Simulation summary

Q: What does DFT (PBE) give for KIF6 in Cmcm?
A: The formation energy is -1.9 eV atom⁻¹.

Q: What does DFT (PBE) give for AgRuO3 in R-3c?
A: The magnetic moment is 0.0 μB/atom.

In experiments on Ge (diamond cubic, Fd-3m), the density is 5.323 g/cm³ (293 K). In experiments on Ge (diamond structure, Fd-3m), the cohesive energy is 3.85 eV per atom (single crystal).
Task: estimate the r2SCAN meta-GGA result for 4H-Ge.
Answer: volumetric mass density 5.29 g/cc, formation energy ΔE_cp relative to the most competing phases 8 meV per atom and cohesion energy 3.87 eV atom⁻¹

Q: What does DFT (PBE) give for magnesium ruthenium hydride (Mg2RuH6) in Fm-3m?
A: The average volume per atom is 8 Å3/atom.

As measured, MgGeO3 (Pbca) has an optical gap of 5.68 eV (polycrystal, 295 K, diffuse reflectance).
Q: What does DD-r²SCANH with spin-orbit coupling give for ilmenite-type MgGeO3?
A: The theoretical bandgap energy is 7.6 eV.

Q: What does r²SCAN+rVV10 give for copper vanadium bromide (CuVBr4) in Cmcm?
A: The average volume per atom is 24 Å3/atom.

Task: estimate the r²SCAN0 result for Ba3Sc2O5Cl2 in I4/mmm.
Answer: theoretical lowest direct bandgap 6.50 eV, volumetric mass density 5.01 g/cc and formation energy ΔE_cp relative to the most competing phases -15 meV per atom

Q: What does r2SCAN meta-GGA give for strontium magnesium niobium oxide (Sr3MgNb2O9) in P-3m1?
A: The formation energy is -3.2 eV atom⁻¹.

Q: What does r²SCAN+U give for potassium iron oxide (K3Fe4O8) in P-4?
A: The magnetic moment is 0.1 μB/atom.

Q: What does r²SCAN+rVV10 give for Tl2Cd3Se4 in Ibam?
A: The average volume per atom is 28 Å3/atom.

Task: estimate the a test of r²SCAN's magnetic order (no splitting calculated) result for RbMn2AsPo in Cmcm.
Answer: HSE06-calculated average altermagnetic (AM) splitting of opposite-spin bands 0.000 eV

In experiments on CdSnO3 (Pnma), the band gap is 3.0 eV (powder).
Task: estimate the HSE06 hybrid DFT result for perovskite CdSnO3.
Answer: theoretical lowest direct bandgap 2.57 eV

Q: What does r2SCAN meta-GGA give for Sc4CSb2 in I4/mmm (no spin)?
A: The formation energy is -1.0 eV atom⁻¹.

Q: What does HSE06 hybrid DFT give for Cs2MnO2 in I4/mmm?
A: The magnetic moment is 0.0 μB/atom.

Task: estimate the HSE06 hybrid DFT result for Li3Y2P3 in R-3m.
Answer: theoretical bandgap energy 0.2 eV

Task: estimate the PBEsol+DMFT at 600 K with a fixed double counting, paramagnetic result for strontium ruthenium nitride (Sr3RuN3) in P63/m (double counting: fixed, kelvin: 600).
Answer: paramagnetic DMFT band gap 0.0 eV, largest long-time local moment (z component, paramagnetic DMFT) 0.9 Bohr magnetons and maximum DMFT instantaneous local moment √⟨m_z²⟩ 1.73 Bohr magnetons

Q: What does r2SCAN meta-GGA give for lutetium rhodium carbide (LuRh3C) in Pm-3m?
A: The average volume per atom is 14 Å3/atom.

Task: estimate the r²SCAN+rVV10 result for niobium vanadium oxide (NbVO4) in I41/a.
Answer: average volume per atom 11 Å3/atom

Q: What does r²SCAN+U give for Ag2Fe3O2F7 in Ima2?
A: The maximum local magnetic moment is 3.88 Bohr magnetons, the saturation magnetization is 0.00 T and the lowest energy among non-FM spin configurations, referenced to FM is -210 meV per magnetic atom.

Q: What does HSE06 hybrid DFT give for lithium copper telluride (LiCuTe) in F-43m?
A: The theoretical bandgap energy is 2.2 eV.

Experimentally, MoCoB (Pnma) has a volume of 10.26 Å³/atom (diffraction).
Q: What does r2SCAN meta-GGA give for MoCoB in P-62m?
A: The average volume per atom is 10 Å3/atom.

Task: estimate the r²SCANh result for potassium barium niobium sulfide (KBaNbS4) in I-4.
Answer: average volume per atom 31 Å3/atom

Task: estimate the r2SCAN meta-GGA result for K2Li3CuS3 in Imm2.
Answer: formation energy -1.2 eV atom⁻¹

Task: estimate the r2SCAN meta-GGA result for BaNb7O9 in P4/mmm.
Answer: volumetric mass density 7.04 g/cc, formation energy ΔE_cp relative to the most competing phases -3 meV per atom, cohesion energy 6.79 eV atom⁻¹ and DOS at the Fermi level 0.21 per eV per atom

Q: What does r2SCAN meta-GGA give for ytterbium carbide (YbC2) in I4/mmm?
A: The magnetic moment is 0.1 μB/atom.

Task: estimate the a learned potential, quasi-harmonic to first order, on a structure that the potential relaxed and DFT didn't result for Mn16O31 in Fmm2.
Answer: α_L (directional avg., 300 K, ML potential) 5.1 ppm/K, average coefficient of linear thermal expansion between 300 and 1000 K from a machine-learned interatomic potential 6.8 ppm/K, average Grüneisen parameter at 300 K from a machine-learning potential 1.06, constant-volume temperature derivative of pressure at 300 K from a machine-learned force field 3.25 MPa/K, α_a(300 K) from a machine-learned interatomic potential 5.0 ppm/K and b-axis CTE at 300 K (ML potential) 5.7 ppm/K

Task: estimate the HSE06 with spin-orbit coupling result for lithium aluminum sulfide (LiAlS2) in Pna21.
Answer: theoretical bandgap energy 5.3 eV

Task: estimate the r2SCAN meta-GGA result for YbMoO4Cl in C2/m.
Answer: average volume per atom 17 Å3/atom

Task: estimate the r²SCAN+rVV10 result for thallium zinc bromide (Tl2ZnBr4) in Pnma.
Answer: average volume per atom 32 Å3/atom

Q: What does r²SCAN+rVV10 give for GeBr in P-3m1?
A: The average volume per atom is 30 Å3/atom.

Q: What does r²SCAN0 give for LiBF4 in I-42m?
A: The theoretical bandgap energy is 12.6 eV.

Q: What does r²SCAN+U+rVV10 give for rubidium nickel bromide (RbNiBr3) in P63/mmc?
A: The maximum local magnetic moment is 1.62 Bohr magnetons, the saturation magnetization is 0.00 T and the lowest energy among non-FM spin configurations, referenced to FM is -10 meV per magnetic atom.